First-principles data

Task: estimate the PBEsol result for monoclinic Co4CrMn3Ge4 (C2/m, monoclinic).
Answer: theoretical bandgap energy 0.00 eV

Task: estimate the HSE06 result for tetragonal Bi2Ba4S (I4/mmm, tetragonal).
Answer: theoretical bandgap energy 0.97 eV

Q: What does PBEsol give for the (100) surface plane of tetragonal BiSr3S4 (I4/mmm, tetragonal) (15.0-Å-thick slab)?
A: The theoretical bandgap energy is 0.00 eV.

Task: estimate the HSE06 result for the (100) surface of In2PAs (Pca21) (10.9 Å film).
Answer: theoretical bandgap energy 1.09 eV

Experimentally, Cd5ZnO6 (alloy, Fm-3m) has a band gap of 1.09 eV (film, ARPES).
Q: What does B1WC give for trigonal Cd5ZnO6 (P31m, trigonal)?
A: The theoretical bandgap energy is 1.01 eV.

Task: estimate the vdW-DF-C09 result for the (110) surface plane of tetragonal Zn4Pt5Sc (P4/mmm, tetragonal) (8.2-Å-thick slab).
Answer: theoretical bandgap energy 0.00 eV

Task: estimate the HISS+SOC result for the (100) surface plane of orthorhombic PtCaH4 (Immm, orthorhombic) (7.7-Å-thick slab).
Answer: theoretical bandgap energy 2.87 eV

Q: What does HSEsol give for tetragonal Ga4Rh5Ta (P4/mmm, tetragonal)?
A: The theoretical bandgap energy is 0.00 eV.